Simulation summary

compound; system; theory; E_vac − E_VBM [eV]; experiment
antiferrodistortive STO; (100) surface, t_film = 8.2 Å; DFT-PBEsol; 6.22; SrTiO3 (cubic perovskite, Pm-3m): ionisation energy = 7.5 eV ((001) face, photoelectron spectroscopy)
beta-tin nitride; (0001) surface, t_film = 6.9 Å; DFT-PBE; 5.05; Sn3N4 (Fd-3m): ionisation energy = 5.9 eV (film)